Simulation summary

Cd3SiO5 in P4/nmm, #129, pH: 7 by a Pourbaix diagram (r²SCAN, with tabulated energies of ions and oxides) -> Pourbaix decomposition energy at pH 7 and 1.23 V 0.11 eV per atom, fraction of non-O, non-H atoms dissolved or released as gas at pH 7 and 1.23 V 100 %, Pilling–Bedworth ratio for the O-containing solids formed at pH 7 and 1.23 V 0.0
AgZnGaTe3 in I-42d, #122 by the study of doping limits (r²SCAN, against HSE06's band edges) -> E_pin(p-type) − E_VBM 0.10 eV, n-type Fermi-level pinning position below the conduction band edge 0.52 eV, minimum of the electron and hole doping limits 0.10 eV
DyZnPO in R-3m, #166 by r²SCAN (remark: 4f moments left out) -> net spin moment 0.00 Bohr magnetons per atom
Sr2AgIn3 in Cm, #8, (1 1 -2) facet by r²SCAN (remark: perhaps lowered by a distortion) -> specific surface energy 0.67 J/m2
SmCuO2 in R-3m, #166 by HSE06 (remark: 4f levels left out) -> calculated direct gap E_g^dir 3.89 eV
Sn7Ge16RuO48 in P1, #1 by r²SCAN -> ρ 5.01 g/cm3, E_hull (compound itself excluded from the hull) 90 meV/atom, cohesive energy (E_coh) 4.88 eV per atom
monoclinic W18O49 by r²SCAN+U+rVV10 -> ρ 7.71 g/cm3, E_hull (compound itself excluded from the hull) 9 meV/atom, Fermi-level density of states 0.10 per eV per atom; vs expt.: density 7.7 g/cm³ (single crystal, whiskers)
Li18AuTa17O36 in P3m1 by HSE06 -> calculated bandgap 1.00 eV